Q: What does r²SCAN+D3(BJ) give for anatase TiO2 (under biaxial strain of -2% in the (001) plane)?
A: The static ε_r is 33.6.
When unstrained TiO2 (anatase, I41/amd) is measured, the static permittivity is 31.

Q: What does GGA-PBEsol give for K2NaAlF6 (Fm-3m)?
A: The static ε_r is 7.4.

Q: What does r²SCAN give for YIn2N3 (P-3m1)?
A: The static ε_r is 37.1.

Task: estimate the GGA-PBEsol result for ordered Sc0.5In0.25Al0.25N (R-3m) (ε_[0001] = -1%, uniaxial).
Answer: static ε_r 35.5

Q: What does GGA-PBEsol give for SrCdF4 (P4/nmm)?
A: The static ε_r is 8.4.

Task: estimate the GGA-PBEsol result for KH2PO3S (Cm) (under biaxial strain of +1% in the (100) plane).
Answer: static ε_r 7.1

Q: What does GGA-PBEsol give for Ti2ZrO6 (C2)?
A: The static ε_r is 7.0.

Task: estimate the r²SCAN+D4 result for 4H-ZnS (P63mc).
Answer: static ε_r 8.3
As measured, ZnS (F-43m) has a static permittivity of 8.9 (300 K, oscillator fit to infrared reflectivity).

Q: What does GGA-PBEsol give for ScGa5N6 (R3)?
A: The static ε_r is 11.3.

Q: What does GGA-PBEsol give for InGa2P3 (P3m1) (remark: doubtful)?
A: The static ε_r is 13.6.

Task: estimate the GGA-PBE result for ordered Ga0.6Al0.4P (I-4m2).
Answer: static ε_r 11.9

Task: estimate the GGA-PBE result for ZrLi2TeO6 (R3) (under biaxial strain of -1.6% in the (0001) plane).
Answer: static ε_r 20.8